- LaAl2 [P4/nmm]: r2SCAN volume 24.4 A^3/atom
- Si: the Si(001) surface with 1 Ge, 1 O, 1 Si and 3 H added, structure 38c8ba: our DFT code (PBEsol) total energy change from the initial state -3.40 eV
- half-Heusler YbAuBi: r2SCAN+rVV10 volume 26.5 A^3/atom [measured: volume = 26.74 Å³/atom (diffraction)]
- ordered Sr0.2Ca0.8O [I4/m]: r2SCAN mass density 3.76 g/cm³, cohesive energy (E_coh) 5.58 eV atom⁻¹
- SrBe3O4 [P-62c]: G0W0 from r2SCAN lowest direct Eg^QP (G0W0 from r2SCAN) 6.78 eV, difference between the direct and fundamental band gaps (G0W0 from r2SCAN) 0.00 eV
- 4H-SiC, doped with 10^19.95 cm⁻³ Al, grown at 2200 °C with anion share 1: VASP (PBEsol with hybrid band edges) (remark: in holes, at the solubility limit) log10 of the doping limit per cubic centimeter 18.02
- GaAs doped to 10^16.8 cm⁻³ with zinc and grown at 620 °C with the anion chemical potential a fraction 0.8 of the way from the anion-poor to the anion-rich limit: our DFT code (r2SCAN) log₁₀ of the hole density in cm⁻³ 16.79, log₁₀ of the concentration of compensating charges in cm⁻³ 12.66, log₁₀ of the solute saturation concentration in cm⁻³ 20.33, supersaturation (μ − μ_sat) -1.20 eV
- LT-LiCoO2: r2SCAN K0 175 GPa [measured: LiCoO2 (R-3m): bulk modulus = 149 GPa (powder, high-pressure X-ray diffraction)]
- Ag9GaS6 [P213]: r2SCAN+rVV10 volume 19.7 A^3/atom
- α-VIr: r2SCAN+rVV10 volume 13.5 A^3/atom [measured: volume = 13.67 Å³/atom (diffraction)]
- TbRu2Si2 [I4/mmm], (001) surface: r2SCAN E_vac − EF 2.45 eV
- V3Ge4Si2 [C222]: r2SCAN (remark: the magnetic order is undecided) magnetic moment 0.11 μB/atom
- SnSe doped to 10^20.2 cm⁻³ with lithium and grown at 450 °C with the anion chemical potential a fraction 1 of the way from the anion-poor to the anion-rich limit: VASP (PBEsol with hybrid band edges) log₁₀ of the hole density in cm⁻³ 20.16, acceptor ionization energy 0.00087 eV, supersaturation (μ − μ_sat) 0.192 eV
- Na3YBr6 [C2/m]: r2SCAN+rVV10 mass density 3.53 g/cm³, cohesive energy (E_coh) 3.59 eV atom⁻¹
- Ac3SbSe3 [C2]: r2SCAN+rVV10 mass density 7.97 g/cm³, E_hull (compound itself excluded from the hull) -3 meV/atom, cohesive energy (E_coh) 5.34 eV atom⁻¹
- Si with 5% Ge, doped with 10^15.4 cm⁻³ In, grown at 700 °C: VASP (PBEsol) log₁₀ of the hole density in cm⁻³ 16.31, acceptor ionization energy 0.0710 eV, supersaturation (μ − μ_sat) -0.0124 eV